Within vdW-DF-C09, Bi substituting for Ir in Cs2IrF2Br4 (C2/m) (1 in 4) is found to have a net spin magnetic moment per cell of 4 μB and a largest atomic spin magnetic moment of 0.760 μB.

A (110) slab of monoclinic Pb2CdSeTe2 (C2/m) (d_slab = 4.2 Å) was studied in HSE06, where its average nearest-neighbor distance ⟨dNN⟩ equals 2.744 Å, its extent of the slab's atomic coordinates along the surface normal equals 2.483 Å and its shortest interatomic distance equals 2.664 Å.

A (010) slab of orthorhombic KSr2RuO5 (Immm) (d_slab = 9.1 Å) was studied in HSE06 (remark: not the ground state; doubtful: the smearing may have much effect on the result), where its net magnetic moment μ equals 0.33 μ_B/atom.

A neutral La vacancy defect in tetragonal La2Pt4Al3Si (P-4m2) (calculated in a cell of 30 atoms) was studied in PBEsol, where its electronic density of states near the Fermi level (within about 0.4 eV) equals 0.587 states/eV per atom.

Within r2SCAN, a neutral Zn vacancy defect in tetragonal ordered Mg0.75Zn0.25Pt (I4/mmm) (calculated in a cell of 32 atoms) is found to have an average outward movement of the atoms coordinating the defect site of -0.025 Å and a displacement d_max of the most displaced host atom of 0.110 Å.

Within HSE06, a (110) slab of cubic PtCu2Al (F-43m) (d_slab = 6.3 Å) (remark: doubtful) is found to have an electronic density of states near the Fermi level (within about 0.2 eV) of 0.356 states/eV per atom.

Within WC, neutral Ni on the Ru site in cubic Sc2RuNi (Fm-3m) (calculated in a cell of 32 atoms) is found to have an electronic density of states near the Fermi level (within about 0.4 eV) of 0.518 states/eV per atom.

O substituting for C in Hf2Ti2CN3 (P4/mmm) (1 in 4) was studied in MACE-MPA-0 (machine-learned potential), where its energy of substitution equals -3.40 eV.

tetragonal ordered W0.5Mo0.5Si (P4mm) was studied in HSE06, where its electronic density of states near the Fermi level (within about 0.2 eV) equals 0.256 states/eV per atom and its mean magnitude of the group velocity on the Fermi surface equals 4.659 10⁵ m/s.

Within PBEsol, rutile vanadium dioxide is found to have a volume per atom of 9.6 Å³/atom. In experiments on it, the volume is 9.77 Å³/atom (diffraction).

Within HSE06+D3, a sheet of monoclinic CdPSe2S (C2/m) (1 monolayer) is found to have an average nearest-neighbor distance ⟨dNN⟩ of 2.233 Å, a geometric thickness (center to center of the outermost atoms) of 3.580 Å, an a of 6.369 Å and a cell length b of 11.26 Å.

A (001) slab of orthorhombic LaFeSi2 (Cmcm) (d_slab = 6.0 Å) was studied in HSE06 (remark: doubtful: it includes the strain energy of another functional's geometry), where its surface formation energy equals 0.80 J m⁻².

Within HSE06, the (10-11) surface of Y3Se2 (R-3c) (8.5 Å film) is found to have a work function Φ of 3.07 eV.

Within r2SCAN, BaAuO2 (R-3m) is found to have an a of 4.222 Å, a lattice constant c of 18.07 Å, a calculated density of 6.540 g/cc, an average nearest-neighbor distance ⟨dNN⟩ of 2.105 Å and a shortest interatomic distance of 1.915 Å.

In substituting for Ni in B20 NiSi (P213) (1 in 16) was studied in r2SCAN, where its energy of substitution equals 4.65 eV.

The (110) surface of ZrNi2Sn (Fm-3m) (6.6 Å film) was studied in r2SCAN, where its electronic density of states near the Fermi level (within about 0.2 eV) equals 0.792 states/eV per atom.

A (110) slab of tetragonal V3CoNi2 (P4/mmm) (d_slab = 7.1 Å) was studied in HSE06 (remark: doubtful: it includes the strain energy of another functional's geometry), where its surface formation energy equals 2.90 J m⁻².

Within PET-MAD-S 1.6 (machine-learned potential), AlGaSSe2 (Cc) is found to have a Hill shear modulus of 22.08 GPa, a Hill Young's modulus EH of 54.09 GPa, a highest zone-center phonon frequency of the computed cell of 475.2 1/cm, an energy relative to the composition-weighted average of Ga2SSe2 and Al2SSe2 in their Imm2 forms of 1.170 meV per atom, a Poisson's ratio from the Hill-averaged bulk and shear moduli of 0.225 and a polycrystalline P-wave velocity of 3.985 km/s.

A (110) slab of tetragonal Nb4VIr5 (P4/mmm) (d_slab = 8.0 Å) was studied in HISS, where its calculated band gap equals 0.00 eV.

Within HISS, a Sb atom occupying a Te lattice site in tetragonal ordered Mg0.5Cd0.25Hg0.25Te (I-4) (site fraction 1/16) is found to have a calculated largest energy gap near the Fermi level of 1.330 eV.

Within BEEF-vdW, a (10-11) slab of rhombohedral MnPt2Al4 (R-3m) (d_slab = 10.8 Å) is found to have a net magnetic moment μ of 0.30 μ_B/atom.

Neutral Ar at an interstitial site in tetragonal Sr2Ir2GaSi (P4mm) (calculated in a cell of 24 atoms) was studied in HSE06, where its electronic density of states near the Fermi level (within about 0.4 eV) equals 0.384 states/eV per atom.

Within HSE06, a (100) slab of tetragonal Li2RaGeSe4 (I-42m) (d_slab = 7.0 Å) is found to have a valence band maximum below the vacuum level of 6.36 eV.

Within r2SCAN, a neutral Sr vacancy defect in tetragonal SrRhGeSi2 (I4mm) (calculated in a cell of 25 atoms) is found to have an electronic density of states near the Fermi level (within about 0.4 eV) of 0.412 states/eV per atom.

A neutral C interstitial in trigonal Hf3TaAl2C2 (P3m1) (calculated in a cell of 32 atoms) was studied in TASK, where its electronic density of states near the Fermi level (within about 0.4 eV) equals 0.287 states/eV per atom.

Within LDA, the (010) surface of Bi2Te2Se (P21/m) (8.7 Å film) (remark: doubtful: it includes the strain energy of another functional's geometry) is found to have a surface formation energy of 0.39 J m⁻².

Within PBEsol, neutral Cu on the Ge site in triclinic CuGeF6 (P-1) (calculated in a cell of 32 atoms) (remark: doubtful) is found to have a net spin magnetic moment per cell of 3 μB and a largest atomic spin magnetic moment of 0.843 μB.

Within HSE06, rhombohedral MgZnPt3Si (R3m) (remark: doubtful: it includes the strain energy of another functional's geometry) is found to have an energy relative to the composition-weighted average of Mg2Pt3Si and Zn2Pt3Si in their R-3m forms of -11.94 meV per atom.

A (101) slab of tetragonal TiPd3Zn2 (P4/mmm) (d_slab = 11.0 Å) was studied in LDA, where its electronic density of states near the Fermi level (within about 0.2 eV) equals 0.748 states/eV per atom and its largest atomic spin magnetic moment equals 0.001 μB.

Within r2SCAN+SOC, Ca3ZnAl3Ge2 (P31m) is found to have an electronic density of states near the Fermi level (within about 0.4 eV) of 0.289 states/eV per atom.

Neutral As on the In site (site 3 of 4) in orthorhombic ordered In0.8Al0.2P0.4As0.6 (Imm2) (30 atoms per supercell, pure elements as reference) was studied in HSE06 (remark: doubtful: it includes the strain energy of another functional's geometry), where its energy of formation equals 2.24 eV.

Within HSE06, a (100) slab of LuVO3 perovskite (d_slab = 11.1 Å) is found to have a surface formation energy of 1.45 J m⁻².